Within HSE06, magnesium germanium nitride (11-20) in #156 (d_slab = 11.2 Å) is found to have a calculated band gap of 1.86 eV. Experiment gives MgGeN2 (Pna21) a band gap of 4.28 eV (film, optical transmittance). Within GGA-PBEsol, a (0001) film of TaGe2 (about 9 Å thick, with V for the outermost Ta) is found to have a calculated band gap of 0.00 eV. Within GGA-PBE, Y2Ga4ScAlN8 in P3m1 is found to have a calculated band gap of 1.95 eV. Within PBE0, potassium yttrium tetrafluoride in #166 is found to have a calculated band gap of 9.96 eV. Mg2N4SiSn in #7 was studied in HSE06@PBE (remark: doubtful: the k-points may have missed a band edge, or a crossing of bands), where its calculated band gap equals 3.53 eV. Within B3LYP+D3(BJ), the (11-20) surface of delafossite CuGaO2 in R-3m (4.5 Å film) is found to have a calculated band gap of 2.29 eV. In experiments on bulk CuGaO2 (R-3m), the band gap is 2.55 eV (powder, optical absorption). Within SCAN, KNa3Te2 in P-4m2 is found to have a calculated band gap of 2.54 eV. Within LDA (VWN), L12 FePd3 (111) in #221 (d_slab = 8.8 Å) is found to have a calculated band gap of 0.00 eV. In the lab, bulk FePd3 (Pm-3m) shows a band gap of 0 eV (a metal, no gap). Cd2SSe in #31 was studied in GGA-PBEsol, where its calculated band gap equals 0.64 eV. Within HSE06@PBE, the cadmium zinc selenide CdZn2Se3 in #156 is found to have a calculated band gap of 1.55 eV. A 2D sheet of platinum disulfide in #164 (1 layer thick) was studied in HSE06, where its calculated band gap equals 2.75 eV. In experiments on PtS2 (1T layered, P-3m1), the band gap is 1.03 eV (few layers, film, 3.8 nm, 77 K, STS). Within HSE06@PBE, phenacite-type germanium nitride (0001) (d_slab = 4.6 Å) is found to have a calculated band gap of 1.45 eV.